Computed values

At the revPBE+D3 level, NaB3O5 [No. 14] shows a lattice parameter a of 8.980 angstrom, a b of 11.130 angstrom, a lattice parameter c of 12.204 angstrom and a lattice angle β of 89.50 deg.
According to RPBE, Tb3Fe5O12 [Ia-3d] has a lattice parameter a of 12.582 angstrom. When it is measured, a = 12.45 Å (garnet).
At the OFR2 level, lacunar spinel GaV4S8 [No. 216] shows an average volume per atom of 16.9 Å³ per atom. Experimentally, it has a volume of 17.34 Å³/atom (diffraction).
At the r2SCAN0 level, Ba2ZnV2O8 [No. 14] shows a ΔH_f of -2.88 eV/atom.
At the HSE06+D3 level, Zr2InC MAX phase shows a ΔH_f of -0.89 eV/atom.
According to r2SCAN+rVV10, alpha-MoSi2 has a polycrystalline shear modulus G of 199 GPa, a polycrystalline elastic modulus E of 460 GPa, a polycrystalline Poisson's ratio ν of 0.156, a stiffness matrix element C11 of 426 GPa, a stiffness matrix element C12 of 118 GPa and a stiffness matrix element C13 of 95.3 GPa. Measurements on it find a shear modulus of 162.9 GPa (tetragonal, 298 K, sample density 5.966 g/cm3, about 95% dense), a Young's modulus of 420 GPa, a Poisson's ratio of 0.165 (tetragonal), a C11 of 417 GPa, a C12 of 104.2 GPa and a C13 of 87.5 GPa (C11b, single crystal, 0 K values).
According to LDA, tolbachite (CuCl2) [No. 12] has a lattice parameter a of 6.643 angstrom, a b of 3.224 angstrom, a lattice parameter c of 6.447 angstrom and a lattice angle β of 123.31 deg. Experiment gives CuCl2 (C2/m) a = 6.799, b = 3.294, c = 6.772 Å (monoclinic layered, 2.55 K, neutron powder diffraction, on the paper's own axes).
At the optB88-vdW level, D03 Mn3Si shows a lattice parameter a of 5.620 angstrom. In experiments on it, a = 5.722 Å (DO3).
At the vdW-DF2 level, Mn2ZnAs2 [No. 164] (remark: it relaxed far from the starting structure) shows a computed band gap E_g of 0.00 eV.
At the r2SCAN level, niter (KNO3) shows an average volume per atom of 15.5 Å³ per atom. In experiments on KNO3 (Pnma), the volume is 15.96 Å³/atom (298 K, diffraction).
At the HSE06+D3 level, rock-salt RbCl shows a polycrystalline shear modulus G of 8.74 GPa, a polycrystalline elastic modulus E of 22.6 GPa, a polycrystalline Poisson's ratio ν of 0.294, a stiffness matrix element C11 of 46.6 GPa, a stiffness matrix element C12 of 4.2 GPa and a stiffness matrix element C13 of 4.2 GPa. As measured, RbCl (Fm-3m) has a shear modulus of 7.64 GPa (rock salt, 300 K, Hill average of single-crystal elastic constants, ultrasonic pulse), a Young's modulus of 19.73 GPa (NaCl structure, polycrystal, 298 K, Voigt-Reuss-Hill average of single-crystal constants, from single-crystal elastic constants), a Poisson's ratio of 0.296 (rock salt, 300 K, Hill average of single-crystal elastic constants, resonance), a C11 of 36.45 GPa (rock salt, single crystal) and a C12 of 6.12 GPa (cubic, single crystal, 300 K).
According to r2SCAN+D3, C15 HfCo2 has a Hf spin moment of 0.27 Bohr magnetons and a Co spin moment of 1.32 Bohr magnetons.